## ordered RhAl0.5Ga0.5 (space group Fm-3m, cubic), superlattice period 1 + 1
PET-MAD-S 1.6 (machine-learned potential) results
volume: 13.3 Å³/atom

## ordered Zr0.5Ti0.5O2 (space group Pmmm, orthorhombic), superlattice period 1 + 1
rigid-ion Morse (force field) results
volume: 11.8 Å³/atom

## CdNb2Ti (space group P4_2/mmc, tetragonal)
SevenNet-l3i5 (machine-learned potential) results
volume: 18.6 Å³/atom

## L21 AlCo2Mn
PET-OMat-S (machine-learned potential) results
volume: 11.5 Å³/atom

## CdMg2SSe3Zn (space group Cm, monoclinic), superlattice period 2 + 2
DFT (r2SCAN) results
volume: 25.0 Å³/atom

## La2Y2PTeSe2 (space group P2/m), 2 + 2 superlattice
DFT-PBEsol results
volume: 26.2 Å³/atom

## NaSrHgBi (space group F-43m)
PET-MAD-S 1.6 (machine-learned potential) results
volume: 31.3 Å³/atom

## Sn3Pb3SeSTe4 (space group Pm), 1 + 1 superlattice
PET-OMat-S (machine-learned potential) results
volume: 32.4 Å³/atom

## Co2NiRu3 (space group P3m1, trigonal)
MACE-MPA-0 (machine-learned potential) results
volume: 12.7 Å³/atom

## Cu2MgS2Se2Sn (space group P2, monoclinic), superlattice period 1 + 1
MACE-MPA-0 (machine-learned potential) results
volume: 22.8 Å³/atom

## ordered Ta0.5Nb0.5Mo4 (space group P4/m, tetragonal), superlattice period 1 + 1
DFT (r2SCAN) results
volume: 16.1 Å³/atom

## Au2Ba2GaSn (space group P2_1/c, monoclinic), superlattice period 2 + 2
HISS results
volume: 27.5 Å³/atom

## AsSSc2 (space group R-3m, rhombohedral)
DFT (r2SCAN) results
volume: 19.1 Å³/atom

## SSeTa (space group R3m, rhombohedral), superlattice period 1 + 1
rev-vdW-DF2 results
volume: 20.6 Å³/atom

## ordered YSi1.5Ge1.5 (space group Amm2, orthorhombic), superlattice period 1 + 1
r2SCAN+SOC results
volume: 19.9 Å³/atom

## Bi2Ru3Ti2 (space group R3m, rhombohedral)
DFT (r2SCAN) results
volume: 17.8 Å³/atom

## CdCu2Ni2Y2Zn (space group Pc, monoclinic), superlattice period 2 + 2
SevenNet-0 (machine-learned potential) results
volume: 17.9 Å³/atom

## BaCa2Mg (space group P4mm, tetragonal)
DFT-PBEsol results
volume: 39.8 Å³/atom

## Ag2RhRuW4 (space group Pmma, orthorhombic), superlattice period 2 + 2
PET-MAD-S 1.6 (machine-learned potential) results
volume: 15.3 Å³/atom

## WRu2In (space group Fm-3m)
HSE12s results
volume: 15.2 Å³/atom

## NiO (nickelous oxide) (space group P4_2/mmc, tetragonal)
hybrid DFT (HSE06) results
volume: 9.7 Å³/atom
experimental value: NiO (Fm-3m): volume 9.12 Å³/atom (diffraction)

## GePtSiSnSr (space group P4mm, tetragonal), superlattice period 2 + 2
DFT-PBEsol results
volume: 21.2 Å³/atom

## Ge4NiPt (space group P2_12_12, orthorhombic), superlattice period 2 + 2
DFT-PBEsol results
volume: 16.3 Å³/atom

## rhombohedral BiAlO3 (space group R3c)
hybrid DFT (HSE06) results
volume: 11.1 Å³/atom